First-principles data

We ran LDA on a free-standing 2D crystal of GeBiSbTe4 (R3m, #160) (1-layer) (remark: doubtful) and found that its EA is 4.37 eV.

We ran r2SCAN on a (001) slab of Ru2Al3 (I4/mmm, #139) (21.4-Å-thick slab) and found that its surface energy σ is 1.40 J/m2.

When the (010) surface of Y2ScInN4 (Cm) (5.1 Å film) is calculated with PET-MAD-S 1.6 (machine-learned potential), the surface energy σ is 2.52 J/m2.

When GeO2 (P43212) is calculated with PBEsol, the lattice parameter along the a axis is 4.954 Å, the c-axis lattice parameter is 7.211 Å, the density is 3.927 g/cm³, the ⟨d_NN⟩ is 1.770 Å and the minimum distance between any two atoms is 1.770 Å. Experimentally, GeO2 (P43212) has a = 4.99, c = 7.06 Å (α-cristobalite type). Experimentally, GeO2 (tetragonal, P42/mnm) has a density of 6.239 g/cm³ (298 K).

When a (100) slab of MnP-type platinum monosilicide (11.2-Å-thick slab) is calculated with PET-OMAD-S (machine-learned potential), the surface energy σ is 1.63 J/m2.

We ran LDA on aluminium arsenide (AlAs) (C2/m, #12) and found that its ω_max(Γ) of the simulation cell is 401.6 cm-1.

We ran PBE on a neutral Pt-on-Cu antisite in L11 PtCu (R-3m) (32-atom cell) and found that its density of electronic states g(E) within roughly 0.4 eV on either side of the Fermi level is 0.592 states/eV per atom.

We ran PBEsol on Co2IrPtNi4Si8 (Pm, #6) and found that its density of electronic states g(E) within roughly 0.4 eV on either side of the Fermi level is 0.318 states/eV per atom.

We ran LDA on the (100) surface of GeSiO4 (P-421m) (8.6 Å film) and found that its theoretical band-gap energy is 2.87 eV.

We ran PBE on TaVC2 (R-3m) and found that its volume per atom is 10.2 Å³ per atom.

We ran PET-OMat-S (machine-learned potential) on a (100) slab of IrCu5 (C2/m, #12) (18.8-Å-thick slab) and found that its surface energy σ is 1.62 J/m2.

We ran LDA on a (11-20) slab of In2CS (R3m, #160) (7.6-Å-thick slab) and found that its theoretical direct band gap is 0.650 eV.

We ran PBE+D3(BJ) on a sheet of Bi2Sb2S3Te2Se (Cm) (2 layers) (remark: doubtful) and found that its E_vac − E_VBM is 4.72 eV.

When Sc2AlN3 (Immm) is calculated with PBEsol, the G_Hill is 159.7 GPa, the VRH Young's modulus is 386.3 GPa, the Poisson's ratio from the Hill-averaged bulk and shear moduli is 0.210, the aggregate compressional wave velocity V_P is 10.08 km s⁻¹, the transverse acoustic velocity v_T in polycrystalline form is 6.111 km s⁻¹ and the Debye temperature from elastic wave velocities is 924.5 K.

When a neutral C vacancy (next to 6 Ti) in Ti3VSi2C2 (P3m1) (32-atom cell) is calculated with PBEsol, the density of electronic states g(E) within roughly 0.4 eV on either side of the Fermi level is 0.534 states/eV per atom.

When a sheet of 3R-MoSe2 (R3m) (1 layer) is calculated with LDA, the E_vac − E_VBM is 5.60 eV.

We ran LDA on bismuth substituting for germanium (site 4 of 6) in SnGe6Pb (P3m1, #156) (1 out of 24) and found that its ΔE_sub is 0.65 eV.

We ran PBE on a (11-20) slab of CdZnSe2 (P3m1, #156) (6.3-Å-thick slab) and found that its surface energy σ is 0.24 J/m2.

We ran LDA (VWN) on a (110) slab of InGa (Pm-3m, #221) (15.0-Å-thick slab) (remark: doubtful: it includes the strain energy of another functional's geometry) and found that its surface energy σ is 0.50 J/m2.

We ran BLYP on a (11-20) slab of MgZnO2 (R3m, #160) (4.8-Å-thick slab) and found that its EA is 3.24 eV.

When a free-standing 2D crystal of γ-gallium(II) selenide (4-layer-thick film) is calculated with WC (remark: doubtful), the E_vac − E_VBM is 5.12 eV. Experimentally, GaSe (P-6m2) has an ionisation energy of 5.4 eV (ultraviolet photoemission in ultrahigh vacuum).

When calcium substituting for barium in BST 50/50 (BaSrTi2O6) (Cm, #8) (1 out of 4) is calculated with PBEsol, the lattice parameter along the a axis is 5.519 Å, the cell length b is 5.519 Å, the c-axis lattice parameter is 7.948 Å, the ⟨d_NN⟩ (dopant site, 12-fold coordination) is 2.785 Å and the relative change in volume per atom is -1.023 %.

We ran EAM (force field) on Co9Cu (Amm2, #38) and found that its G_Hill is 66.01 GPa, its VRH Young's modulus is 176.7 GPa, its Poisson's ratio from the Hill-averaged bulk and shear moduli is 0.338, its aggregate compressional wave velocity V_P is 5.535 km s⁻¹, its transverse acoustic velocity v_T in polycrystalline form is 2.737 km s⁻¹ and its Debye temperature from elastic wave velocities is 408.9 K.

We ran PBEsol on a (110) slab of LiZn (Pm-3m, #221) (8.6-Å-thick slab) and found that its surface energy σ is 0.66 J/m2.

When a (110) slab of 3C-carborundum (F-43m, #216) (6.2 Å layer with hydrogen surface passivation) is calculated with PBE, the theoretical direct band gap is 2.450 eV. In experiments on bulk SiC (cubic, F-43m), the smallest direct gap is 6.0 eV (300 K).

We ran r2SCAN on chalcopyrite zinc tin diphosphide (I-42d, #122) and found that its volume per atom is 22.6 Å³ per atom.

When a neutral Se-on-Ge antisite (site 3 of 4) in Ge4SSe3 (Pm) (32-atom cell, from the pure elements) is calculated with LDA (remark: doubtful: it includes the strain energy of another functional's geometry), the E_f is 1.28 eV.

When tellurium substituting for phosphorus (site 1 of 2) in dimanganese phosphide (Mn2P) (P-62m, #189) (1 out of 9) is calculated with r2SCAN, the density of electronic states g(E) within roughly 0.4 eV on either side of the Fermi level is 0.543 states/eV per atom, the degree of spin polarisation around E_F is -54.40 %, the net magnetic moment of the simulation cell (spin only) is 45.22 μB and the highest spin moment of any atom is 3.124 μB.

We ran r2SCAN on a neutral indium monovacancy (site 4 of 5) in a sheet of In5GaSe6 (36 atoms/cell) (remark: doubtful) and found that its workfunction is 5.88 eV.

When a neutral iodine monovacancy in a sheet of YCI (24 atoms/cell) is calculated with PBEsol, the z_max − z_min of the atomic positions is 6.946 Å, the average outward displacement of the defect's nearest neighbors is 0.118 Å and the largest displacement of a host atom is 0.126 Å.

When a neutral selenium monovacancy (next to 4 Cd) in Cd2Zn2S3Se (P3m1, #156) (48 atoms/cell) is calculated with r²SCAN+D4, the theoretical widest gap in the density of states around E_F is 1.584 eV and the theoretical gap between the highest occupied and lowest unoccupied levels is 1.584 eV.

We ran LDA on a (101) slab of ditantalum silicide (Ta2Si) (I4/mcm, #140) (9.7-Å-thick slab) and found that its theoretical band-gap energy is 0.00 eV. In experiments on bulk Ta2Si (I4/mcm), the band gap is 0 eV (metallic, no gap).